Crystal  Symmetry  Case  Theory  Remark  Result  lab value
trigonal titanium manganese sulfide (TiMn2S6)  P-3m1  -  r2SCAN+rVV10  -  largest spin moment on one atom 3.133 μB  -
rhombohedral LaAlO3  R-3c  -0.8% uniaxial strain along [0001]  HISS  -  computed band gap 6.13 eV  unstrained LaAlO3 (R-3c): band gap = 5.6 eV (single crystal, optical measurement)
orthorhombic WGeSi  Cmmm  -  PBEsol  -  phonon-limited resistivity at 300 K 16.9 μΩ cm  -
HfSnGe2O8  Cm  -  SevenNet-0+D3(BJ) (machine-learned potential)  -  volume 12.3 Å³/atom  -
In5Ga2N7  R3m  -  PBEsol  -  formation energy -0.10 eV/atom  -
tetragonal SrMgIn3 intermetallic  I-4m2  -  PBEsol  -  resistivity times mean free path, ρλ (along c) 40.62 10⁻¹⁶ Ω m²  -
orthorhombic PtPd2 intermetallic  Cmcm  under uniaxial strain of -4.5% in the [001] direction  PBEsol  without LO-TO splitting  highest zone-center phonon frequency 228 cm-1  -
Zn2Ga3AlO8  R-3m  -  HSE06  -  computed band gap 4.74 eV  -
orthorhombic silicon disulfide  C2221  -  PBEsol  -  volume 23.5 Å³/atom  SiS2 (I-42d): volume = 21.34 Å³/atom (diffraction)
monoclinic CdZn2SSe2  Cm  under uniaxial strain of +2% in the [100] direction  PET-OMAD-S (machine-learned potential)  -  energy relative to the unstrained cell 2.407 meV/atom; uniaxial stress, positive in tension 1.663 GPa  -
monoclinic Li2TeS3  Cc  -  HISS  -  computed band gap 2.36 eV  Li2TeS3 (P21/c): optical gap = 1.95 eV (at an unstated temperature, from the optical absorption spectrum)
tetragonal CoAl4 intermetallic  I4/mmm  sheared by +2.25% between the [110] and [001] axes  LDA  -  computed band gap 0.00 eV  -
Fr2CuAgSO3  Cm  -  SCAN  doubtful: it includes the strain energy of another functional's geometry  energy of mixing from Fr2CuAgO4 and Fr2CuAgS4 in the Amm2 structure 49.58 meV/atom  -
monoclinic La4PSbBi2  P2/m  -  HISS  -  density of states within about 0.4 eV of the Fermi level 0.092 states/eV per atom  -
monoclinic calcium lanthanum tantalum oxide (Ca2LaTaO6)  P21/c  -  MACE-MPA-0+D3(BJ) (machine-learned potential)  -  volume 14.0 Å³/atom  -
orthorhombic Y2Ni2Ga intermetallic  Immm  under biaxial strain of -1.5% in the (001) plane  PET-OMat-S (machine-learned potential)  -  energy relative to the unstrained cell 3.432 meV/atom; mean in-plane stress, positive in tension -1.995 GPa  -
rhombohedral lithium magnesium hydride (LiMgH3)  R3c  sheared by +2.25% between the [11-20] and [1-100] axes  r2SCAN+D3(BJ)  -  energy relative to the unstrained cell 0.523 meV/atom; shear stress 0.820 GPa  -
trigonal dititanium carbide  P-3m1  -  HSE06  -  density of states within about 0.4 eV of the Fermi level 0.503 states/eV per atom; highest zone-centre vibration of the computed cell 681.4 cm⁻¹  -
rhombohedral Ga2SeTe2  R-3m  -  optPBE-vdW  -  volume 26.4 Å³/atom  -
tetragonal silver lithium aluminum selenide (AgLiAl2Se4)  I-4  -  HSE06  -  formation energy -1.01 eV/atom  -
orthorhombic Li2SiS3  Cmc21  -  r²SCAN  -  density 1.954 g/cm³; mean distance to the nearest neighbour 2.207 Å; lattice constant a 11.62 Å; lattice constant b 6.760 Å; lattice constant c 5.976 Å; mean distance from the Li site to its 4 nearest neighbours 2.450 Å  density = 1.97 g/cm³ (equilibrium orthorhombic, calculated from lattice parameters), a = 11.664, b = 6.735, c = 5.926 Å (300 K, powder X-ray diffraction, on the paper's own axes)
orthorhombic strontium palladium platinum germanide (Sr2PdPtGe6)  Amm2  -  LDA  -  computed band gap 0.00 eV  -
B8 aluminum phosphide  -  under 2 GPa  PBEsol  -  lowest optical phonon at the zone centre (negative if imaginary) 198.6 cm⁻¹  -
rhombohedral Mo3As2P  R32  -  LAK  doubtful: it includes the strain energy of another functional's geometry  formation energy -0.33 eV/atom  -
monoclinic Be2Si2P3Sb  C2  -  r²SCAN  -  volume 18.4 Å³/atom  -
tetragonal In5As4Sb  I-4m2  -  PBEsol  -  elastic constant C44 32.26 GPa; Poisson's ratio (Hill average) 0.298; Vickers hardness (empirical estimate) 3.709 GPa; longitudinal speed of sound in a polycrystal 3.900 km/s; transverse speed of sound in a polycrystal 2.093 km/s; elastic Debye temperature 225.2 K  -
tetragonal Ag2SbAlS4  I-4  -  HSE06  -  elastic constant C44 -134.1 GPa  -
rhombohedral HgAlPSe  R3m  -  PET-OMat-S (machine-learned potential)  without LO-TO splitting  highest zone-center phonon frequency 391 cm-1  -
monoclinic magnesium copper fluoride (MgCuF4)  P21/c  lattice fixed to that of MgAgF4  HSE06  without LO-TO splitting  highest zone-center phonon frequency 476 cm-1  -
trigonal lithium tin phosphide (LiSnP)  P3m1  -  vdW-DF-C09  -  formation energy -0.32 eV/atom  -
triclinic MgBePb2P2As2  P1  -  SG4  -  elastic Debye temperature 243.4 K  -
orthorhombic yttrium tungsten nitride (Y2WN4)  Fddd  -  r²SCAN  -  density 6.649 g/cm³; mean distance to the nearest neighbour 1.992 Å; lattice constant a 6.502 Å; lattice constant b 10.35 Å; lattice constant c 12.40 Å; mean distance from the Y site to its 6 nearest neighbours 2.419 Å  -